DFT results

Formula, Space group, System, Functional, Theoretical minimum vertical band gap [eV], observed
Sc5AlN6, "P3m1, no. 156", at the lattice parameters of In5AlN6, PBEsol, 2.939, -
ordered ScIn0.5Al0.5O3, "R3, no. 146", -, HSE03, 4.984, -
RbZn2BO3Br2, "R32, no. 155", -, HSE06@PBE, 5.374, optical gap 5.79 eV (UV absorption edge)
ordered Mg0.5Zn0.5O, "P4/mmm, no. 123", -, GW (G0W0 from PBE), 4.063, "Mg0.5Zn0.5O (alloy, P63mc): band gap 4.5 eV (film)"
SnS2, "I-42d, no. 122", +3.6% [001]/[110] shear strain, PBE0@PBE, 3.186, unstrained SnS2 (P-3m1): smallest direct gap 2.88 eV (optical measurement)
stishovite (SiO2), "P42/mnm, no. 136", -, WC, 5.032, "optical gap 8.75 eV (single crystal, 290 K, optical absorption threshold)"
wurtzite GaN, P63mc, "-1.5% uniaxial strain along [0001], other dimensions held", GW (G0W0 from PBE), 3.227, "unstrained GaN (2H, P63mc): band gap 3.4 eV"
ordered In0.5Ga0.5Se, "P-3m1, no. 164", (0001)-plane biaxial strain: -1.2%, PBE+D3(BJ), 0.648, -
post-perovskite Ga2O3, -, -, HSE06@PBE, 3.082, "Ga2O3 (β, C2/m): smallest direct gap 4.9 eV (ARPES)"
Ba3ZrTi2O9, "P4/mmm, no. 123", +3% [100]/[001] shear strain, HSE06, 3.303, -
Ba2PbSnF8, "P4mm, no. 99", -, HSE06@PBE, 4.281, -
CuAlI4, -, "sheet, biaxial in-plane strain ε = +1%", HSE03, 1.787, -